DFT results

crystal; symmetry; case; theory; remark; largest spin moment on one atom [μB]; measured
Br2H4MnO2; No. 12; -; PBEsol; not the ground state; 4.336; -
O4TiV (100); No. 113; film thickness 6.8 Å; PBEsol; -; 1.050; -
Li2MgMn3O8; No. 166; -; vdW-DF; -; 2.789; Li2MgMn3O8 (cation-ordered cubic spinel, P4332): ordered moment = 3 μB (powder, for Mn, 1.8 K, SQUID magnetisation isotherm up to 7 T)
honeycomb sodium iridate; -; Al-on-Ir substitution, 16.7% Al-doped; LDA; -; 0.367; -
O4SeV; No. 14; -; optB88-vdW; -; 0.944; -
BaCo2P2O8; R-3; -; PBE; -; 2.599; -
hexagonal gadolinia; No. 164; -; HSE06+D3(BJ); -; 6.844; -
ClEu4F7; No. 215; -; PBE; -; 6.827; -
FeO4Sr2; -; thin (001)-oriented layer, slab thickness of about 12 Å, indexed in the ordered cell, Sr atoms nearest the surface replaced with Pb; PBEsol; -; 2.680; -
P2-NaCoO2; P63/mmc; Zn substituting for Co, 1 in 8; AM05; -; 0.244; -
Br3CsV (11-20); No. 194; film thickness 14.9 Å; PBE; not the ground state; 2.719; -
FeGaLuO4; No. 8; -; vdW-DF; -; 3.664; -
calcium chromite; No. 141; -; LDA; -; 2.829; CaCr2O4 (Pnma): ordered moment = 2.88 μB (for Cr, 1.5 K, neutron powder diffraction)
TiTa2NbO8; Imm2; (010) surface, 6.9 Å film; r2SCAN; doubtful; 0.725; -
As11In12PbSr6; No. 157; -; r2SCAN; doubtful: the moment doesn't fit the electron count, so bands are partly filled on this k-mesh; 0.086; -
MnPtS4; No. 10; -; LDA (VWN)+U; -; 3.474; -